PET-OMAD, Reuss's bound at 300 K (on a structure that the potential relaxed and DFT didn't) run on Y2CI (P63/mmc) finished: bulk modulus in the Reuss approximation at room temperature computed with a machine-learned force field = 64 GPa
a learned potential, Reuss's bound at 300 K, on a structure that the potential relaxed and DFT didn't run on LiNaTe (#129) finished: bulk modulus in the Reuss approximation at room temperature computed with a machine-learned force field = 24.6 GPa
a learned potential, Reuss's bound at 300 K, on a structure that the potential relaxed and DFT didn't run on CoMoB4 (#187) finished: bulk modulus in the Reuss approximation at room temperature computed with a machine-learned force field = 257.1 GPa
a learned potential, Reuss's bound at 300 K, on a structure that the potential relaxed and DFT didn't run on Pd5SrP3 (#63) finished: bulk modulus in the Reuss approximation at room temperature computed with a machine-learned force field = 132 GPa
PET-OMat, Reuss's bound at 300 K (on a structure that the potential relaxed and DFT didn't) run on HfTi2C (Cmmm) finished: bulk modulus in the Reuss approximation at room temperature computed with a machine-learned force field = 126 GPa
a learned potential, Reuss's bound at 300 K, on a structure that the potential relaxed and DFT didn't run on Sn2TlHg2Dy3 (#63) finished: bulk modulus in the Reuss approximation at room temperature computed with a machine-learned force field = 63.8 GPa
PET-OMAD, Reuss's bound at 300 K (on a structure that the potential relaxed and DFT didn't) run on Ba2H3I (P-3m1) finished: bulk modulus in the Reuss approximation at room temperature computed with a machine-learned force field = 26 GPa
PET-OMAD, Reuss's bound at 300 K (on a structure that the potential relaxed and DFT didn't) run on TlPd3KS2 (#166) finished: bulk modulus in the Reuss approximation at room temperature computed with a machine-learned force field = 23 GPa
a learned potential, Reuss's bound at 300 K, on a structure that the potential relaxed and DFT didn't run on beta-MnO2 (#136) finished: bulk modulus in the Reuss approximation at room temperature computed with a machine-learned force field = 230.4 GPa [experimental value: bulk modulus = 260 GPa (pyrolusite, isothermal)]
a learned potential, Reuss's bound at 300 K, on a structure that the potential relaxed and DFT didn't run on HgPd6MgB (#216) finished: bulk modulus in the Reuss approximation at room temperature computed with a machine-learned force field = 157.6 GPa
a learned potential, Reuss's bound at 300 K, on a structure that the potential relaxed and DFT didn't run on NbHoO4 (#15) finished: bulk modulus in the Reuss approximation at room temperature computed with a machine-learned force field = 154.5 GPa [experimental value: bulk modulus = 185 GPa (fergusonite, monoclinic, 300 K, high-pressure powder XRD)]
a learned potential, Reuss's bound at 300 K, on a structure that the potential relaxed and DFT didn't run on beta-Cu4BaS3 finished: bulk modulus in the Reuss approximation at room temperature computed with a machine-learned force field = 56.9 GPa
a learned potential, Reuss's bound at 300 K, on a structure that the potential relaxed and DFT didn't run on BaIr4As12 (Im-3) finished: bulk modulus in the Reuss approximation at room temperature computed with a machine-learned force field = 134.5 GPa
a learned potential, Reuss's bound at 300 K, on a structure that the potential relaxed and DFT didn't run on CePdGe (Pnma) finished: bulk modulus in the Reuss approximation at room temperature computed with a machine-learned force field = 90.8 GPa
a learned potential, Reuss's bound at 300 K, on a structure that the potential relaxed and DFT didn't run on Rh3Zr5N (#193) finished: bulk modulus in the Reuss approximation at room temperature computed with a machine-learned force field = 169 GPa
a learned potential, Reuss's bound at 300 K, on a structure that the potential relaxed and DFT didn't run on Cu3Sb (#194) finished: bulk modulus in the Reuss approximation at room temperature computed with a machine-learned force field = 109.6 GPa